Computed values

Pt2Si [I4/mmm] | DFT (LDA) | DOS near E_F (about ±0.2 eV) 0.249 states/eV per atom | mean Fermi speed 10.59 10⁵ m/s
HgIn2Se4 [C2] | DFT-PBEsol | cell parameter a 8.278 angstrom | b-axis lattice constant 11.54 angstrom | lattice parameter c 5.855 angstrom | mass per unit volume 6.261 g/cc | average nearest-neighbor distance 2.615 angstrom | mean bond length at the In site for 4-fold coordination 2.609 angstrom; vs experiment: HgIn2Se4 (defect chalcopyrite, I-4): density 6.3 g/cm³
RuCoNiPt2Al5 [Amm2] | PET-OMat-S (machine-learned potential) | atomic volume 13 Å³/atom
alpha-cristobalite GeO2 [P41212], (001) surface, 7.3 Å film | HSE03 | calculated direct gap E_g,dir 3.323 eV; vs experiment: bulk GeO2 (rutile, P42/mnm): band gap 4.6 eV (single crystal, spectroscopic ellipsometry)
MgZnSi2N4 [Pc] | revPBE+D3(BJ) | calculated band gap 3.6 eV
InGaAl3As5 [R3m], (11-20) facet, 4.1-Å-thick slab | DFT-HSE06 | ionization energy 5.9 eV
ZrSnTe4 [P2/m], 2D form, 1-layer | PBE+D3(BJ) | E_vac − E_F 5.2 eV
In2AlGaZn2O8 [R3m] | DFT-PBE | harmonic mean of the directional hole effective masses 1.489 m0 | G_Hill 60.81 GPa | VRH-averaged elastic modulus E 161.8 GPa | stiffness matrix element C11 238.5 GPa | stiffness matrix element C12 123.0 GPa | stiffness matrix element C13 113.7 GPa